SevenNet-l3i5 (machine-learned potential) predicts that Ni5PtCo2 (P4/mmm, #123) has an atomic volume of 11.5 Å³/atom.
PBEsol gives Ni3CoGeSi3 (Pm, #6) (+2% equibiaxial strain in (001)) an atomic volume of 12.3 Å³/atom.
r²SCAN gives Al6Zr3Hf3C10 (P3m1, #156) (under an applied pressure of 10 GPa) an atomic volume of 11.5 Å³/atom.
SevenNet-0+D3(BJ) (machine-learned potential) gives cubic magnesium hexafluorozirconate (under an applied pressure of 10 GPa) an atomic volume of 14.9 Å³/atom.
PBE gives MgF2 (magnesium fluoride) (Imma, #74) (starting from the Imma phase) an atomic volume of 18.6 Å³/atom. In the lab, MgF2 (P42/mnm) shows a volume of 10.87 Å³/atom (diffraction).
PBE+U predicts that TiO2 (P3221) has an atomic volume of 20.5 Å³/atom. Measurements on TiO2 (P42/mnm) find a volume of 10.41 Å³/atom (diffraction).
SevenNet-0 (machine-learned potential) predicts that Sn2CuAg5 (Pm, #6) (under uniaxial strain of +3% in the [100] direction) has an atomic volume of 18.8 Å³/atom.
PBE predicts that InAlNSb (P3m1) has an atomic volume of 22.2 Å³/atom.
PBE+D3 predicts that CdMg3N2I2 (Cmm2, #35) has an atomic volume of 22.7 Å³/atom.
r²SCAN gives BaSrTi2O6 (BST50) (P4mm, #99) an atomic volume of 12.4 Å³/atom.
PET-MAD-S 1.6+D3(BJ) (machine-learned potential) gives beta-germanium nitride (P63/m, #176) (under uniaxial strain of +1% in the [1-100] direction) an atomic volume of 12.3 Å³/atom.
PBEsol gives GeZrO3 (Pm-3m, #221) an atomic volume of 13.6 Å³/atom.
LDA gives YAg3C (Pm-3m) an atomic volume of 16.4 Å³/atom.
PBE predicts that GaCe3Br3 (Pm-3m, #221) has an atomic volume of 31.3 Å³/atom. In the lab, GaCe3Br3 (Pm-3m) shows a volume of 30.92 Å³/atom (293 K, diffraction).
PET-OMAD-S (machine-learned potential) predicts that LiInH2F2 (R3m, #160) has an atomic volume of 11.1 Å³/atom.
MACE-MPA-0 (machine-learned potential) predicts that NiMoSi2 (P4/mmm, #123) has an atomic volume of 12.6 Å³/atom.
PBEsol predicts that anatase IrO2 (I41/amd) has an atomic volume of 12.0 Å³/atom. Measurements on IrO2 (P42/mnm) find a volume of 10.68 Å³/atom (diffraction).
PBE predicts that Ir2Pt2GeSi3 (Pm, #6) has an atomic volume of 15.3 Å³/atom.
PBE+D4 gives BiCa2 (I4/mmm, #139) an atomic volume of 32.6 Å³/atom. Measurements on it find a volume of 30.71 Å³/atom (diffraction).
PET-OMAD-S (machine-learned potential) gives Ta2Ni (Fm-3m, #225) (under uniaxial strain of -0.8% in the [001] direction) an atomic volume of 17.0 Å³/atom. As measured, unstrained Ta2Ni (I4/mcm) has a volume of 15.55 Å³/atom (diffraction).
LDA predicts that ZnMg5S6 (R3, #146) has an atomic volume of 21.4 Å³/atom.
r2SCAN+D3(BJ) gives ordered W0.25Mo0.75Se2 (P-6m2, #187) an atomic volume of 20.5 Å³/atom.
PBEsol gives VS (vanadium monosulfide) (P-6m2, #187) an atomic volume of 12.9 Å³/atom. In the lab, VS (P63/mmc) shows a volume of 14.21 Å³/atom (diffraction).
rev-vdW-DF2 gives PbZrTe3 (R3m) an atomic volume of 32.2 Å³/atom.